DFT results

Task: estimate the r²SCAN result for antifluorite PtK₂Br₆ (+2.4% shear deformation between [110] and [001]).
Answer: ⟨dNN⟩ 2.739 Å, shortest Pt–X distance (X in the first shell) 2.483 Å and longest Pt–neighbour distance in the first coordination sphere 2.484 Å

Q: What does PBE give for a sheet of SbVTe4 (-1.5% uniaxial strain in its plane, at right angles to a shortest lattice vector)?
A: The total magnetic moment per atom is 0.19 Bohr magnetons per atom.

Q: What does LDA give for rhombohedral GaInZn₃O₆ (space group R3m) (under biaxial strain of +3.6% in the (0001) plane, other dimensions fixed)?
A: The conduction-band effective mass is 0.17 mₑ.
Experimentally, unstrained GaInZn3O6 (R-3m) has an electron mass of 0.2 m_e (Seebeck coefficient against carrier density).

Task: estimate the PBE result for PtNiGeSi (space group Pm) (-1.5% biaxial strain in the (010) plane).
Answer: longest Pt–neighbour distance in the first coordination sphere 2.950 Å and strain perpendicular to the (010) plane 1.834 %

Task: estimate the LAK result for zincblende AlSb.
Answer: bulk modulus 52 GPa
Experimentally, it has a bulk modulus of 59 GPa (polycrystal, 298 K).

Task: estimate the PBEsol result for hcp Ti (remark: doubtful).
Answer: density of electronic states g(E) within roughly 0.2 eV on either side of the Fermi level 1.067 states/eV per atom

Task: estimate the PBEsol result for orthorhombic AlGaPt₁₀P₂ (space group Pmmm) (ε_[100] = +3%, uniaxial).
Answer: density of electronic states g(E) within roughly 0.4 eV on either side of the Fermi level 0.210 states/eV per atom, ΔE vs. the undeformed cell 6.279 meV per atom and uniaxial normal stress (compression negative) 4.587 GPa

Task: estimate the PBEsol result for cubic NbHfCaCsO₆ (space group F4̄3m).
Answer: min. optical phonon freq. at Γ (imag. as negative) -150.4 cm^-1

Task: estimate the PET-OMat-S (machine-learned potential) result for AgFeO2 (space group Cmcm) (+2% uniaxial strain along [100]).
Answer: maximum zone-centre phonon frequency ω_max of the modelled cell 629.1 cm^-1, ΔE vs. the undeformed cell 2.572 meV per atom and uniaxial normal stress (compression negative) 3.143 GPa

Task: estimate the r²SCAN result for tetragonal VTiSr₂O₆ (space group P4/mmm).
Answer: formation energy per atom -3.28 eV per atom

Task: estimate the PBE result for Al5GaP6 (space group P31m) (-0.8% biaxial strain in the (0001) plane).
Answer: computed lowest direct band-gap energy E_dir 2.191 eV

Task: estimate the PBE result for KScO2 (space group R-3m) (-1.6% biaxial strain in the (0001) plane).
Answer: cell length a 3.196 Å, lattice constant c 18.59 Å, crystal density 3.515 g/cc, ⟨dNN⟩ 2.293 Å, shortest K–X distance (X in the first shell) 2.713 Å and longest K–neighbour distance in the first coordination sphere 2.713 Å
Experimentally, unstrained KScO2 (α-NaFeO2 type, R-3m) has a = 3.22, c = 18.3 Å (powder) and a density of 3.46 g/cm³ (powder).

Q: What does GFN1-xTB (tight binding) give for tetragonal ordered Sn₀.₂Si₀.₃Ge₀.₅ (space group I4̄m2) ((001) in-plane biaxial strain of -1.2%)?
A: The average volume per atom is 24.6 Å3/atom.

Task: estimate the mBJ result for tetragonal SnMgCaO₄ (space group I4mm) (remark: doubtful).
Answer: hole conductivity effective mass (directional harmonic mean) 1.596 mₑ

Q: What does PBE give for tetragonal La₂Sb (space group I4/mmm) ((001) in-plane biaxial strain of -0.8%)?
A: The average volume per atom is 33.3 Å3/atom.
In experiments on unstrained La2Sb (I4/mmm), the volume is 32.32 Å³/atom (diffraction).

Task: estimate the TPSS result for hexagonal HfN (space group P6₃/mmc) (remark: doubtful).
Answer: mean Fermi speed 5.058 10⁵ m/s

Q: What does PBEsol+D3(BJ) give for monoclinic ordered SnS₀.₆Se₁.₄ (space group Cm) (+6.75% shear deformation between [010] and [100])?
A: The computed lowest direct band-gap energy E_dir is 0.493 eV.

Q: What does PBE give for TiO₂-II (under biaxial strain of +1.5% in the (100) plane, other dimensions fixed)?
A: The ⟨dNN⟩ is 1.886 Å, the shortest O–X distance (X in the first shell) is 1.886 Å and the longest O–neighbour distance in the first coordination sphere is 2.161 Å.

Q: What does PBEsol give for Ta2VC3 (space group P-3m1)?
A: The formation energy per atom is -0.59 eV per atom.

Q: What does PET-OMat-S (machine-learned potential) give for monoclinic TaWTiC₃ (space group C2)?
A: The average volume per atom is 10.6 Å3/atom.

Q: What does PBE give for monoclinic Ga₃Ir₂La₂Sb₃ (space group Cm)?
A: The shortest Ir–X distance (X in the first shell) is 2.433 Å and the longest Ir–neighbour distance in the first coordination sphere is 2.621 Å.

Task: estimate the r²SCAN result for rock-salt SrS (space group Fm-3m).
Answer: crystal density 3.593 g/cc, ⟨dNN⟩ 3.024 Å, cell length a 6.048 Å and average of the 6 shortest interatomic distances from the S site 3.024 Å
In experiments on it, the density is 3.643 g/cm³ and a = 6.019 Å.

Task: estimate the MACE-MPA-0 (machine-learned potential) result for hexagonal VHf (space group P6̄m2).
Answer: min. optical phonon freq. at Γ (imag. as negative) -31.13 cm^-1

Task: estimate the MACE-MPA-0 (machine-learned potential) result for rhombohedral ordered Sn₀.₂₅Ge₀.₆₂₅Si₀.₁₂₅ (space group R3m) ((0001) in-plane biaxial strain of -3%).
Answer: average volume per atom 24.7 Å3/atom

Q: What does PBEsol give for ilmenite-type MnSnO3 (space group R-3)?
A: The largest local spin magnetic moment μ_spin is 4.397 μB.

Task: estimate the GW (G₀W₀@PBE) result for tetragonal ordered Mg₀.₅Zn₀.₅O (space group P4̄m2) ((001) in-plane biaxial strain of -1.2%).
Answer: computed lowest direct band-gap energy E_dir 3.606 eV
Experimentally, Mg0.5Zn0.5O (alloy, P63mc) has a band gap of 4.5 eV (film).

Task: estimate the PBEsol result for ZrTaC2 (space group P4/mmm).
Answer: min. optical phonon freq. at Γ (imag. as negative) 195.2 cm^-1

Task: estimate the PBE result for cubic Tl₂TeCl₆ (space group Fm3̄m) (ε_[001] = +1%, uniaxial).
Answer: conduction-band effective mass 0.45 mₑ

Task: estimate the HSE06@PBE result for monoclinic Al₄B₃P₇ (space group Cm) ((001) in-plane biaxial strain of +1%).
Answer: computed energy gap 1.65 eV

Task: estimate the PBE+D3(BJ) result for V3ReS4Se4 (space group P-6m2).
Answer: total magnetic moment per atom 0.23 Bohr magnetons per atom

Q: What does PET-OMat-S (machine-learned potential) give for hexagonal ordered Ta₀.₅Nb₀.₅P (space group P6̄m2) (remark: doubtful: it relaxed to a cell whose proportions differ from the given one's by over 8%)?
A: The min. optical phonon freq. at Γ (imag. as negative) is 82.06 cm^-1.

Task: estimate the HSE06@PBE result for rhombohedral AlYO₃ (space group R3̄) ((0001) in-plane biaxial strain of +1%).
Answer: computed lowest direct band-gap energy E_dir 6.628 eV